DFT results

Within r2SCAN, BaCdTl (space group P-62m) is found to have a ΔH_f of -0.4 eV atom⁻¹.

Within r2SCAN+U, La3Mn2NbO9 (space group P321) is found to have a ΔH_f of -3.1 eV atom⁻¹.

Within HSE06, NaPO3 (space group C2) is found to have a ΔH_f of -2.3 eV atom⁻¹. Experiment gives NaPO3 (phase not stated) a formation enthalpy of -288.6 kcal/mol (298 K).

Ac2MnReO6 (space group Fm-3m) was studied in r2SCAN+U, where its ΔH_f equals -2.8 eV atom⁻¹.

Li2NiCu3Ge2 (space group P4/nmm) was studied in r2SCAN, where its ΔH_f equals -0.2 eV atom⁻¹.

CsLu2F7 (space group Cmmm) was studied in PBE, where its ΔH_f equals -3.8 eV atom⁻¹.

Within HSEsol, ZnTe (space group P42/mnm) is found to have a ΔH_f of -0.5 eV atom⁻¹. In the lab, ZnTe (F-43m) shows a formation enthalpy of -120 kJ/mol (298 K, thermochemical tables).

LiMnGeF7 (space group Pnn2) was studied in r2SCAN+rVV10, where its ΔH_f equals -2.9 eV atom⁻¹.

Mn2Fe6O11 (space group P1) was studied in r2SCAN, where its ΔH_f equals -1.7 eV atom⁻¹.

Within r2SCAN, Na2CrMoS4 (space group P2/c) is found to have a ΔH_f of -1.1 eV atom⁻¹.

Sr2Mn3As2O2 (space group I4/mmm) was studied in r2SCAN+rVV10, where its ΔH_f equals -1.7 eV atom⁻¹.

Ta2As (space group P63/mmc) was studied in r2SCAN+rVV10, where its ΔH_f equals -0.2 eV atom⁻¹.

Ra2P2PoS5 (space group P-1) was studied in r2SCAN+D4, where its ΔH_f equals -1.2 eV atom⁻¹.

Within r2SCAN, FrCsSe2 (space group R3m) is found to have a ΔH_f of -1.0 eV atom⁻¹.

Within PBE, EuMoN2 (space group R-3m) is found to have a ΔH_f of -0.7 eV atom⁻¹.

Gd2CBr (space group P63/mmc) was studied in r2SCAN, where its ΔH_f equals -1.1 eV atom⁻¹.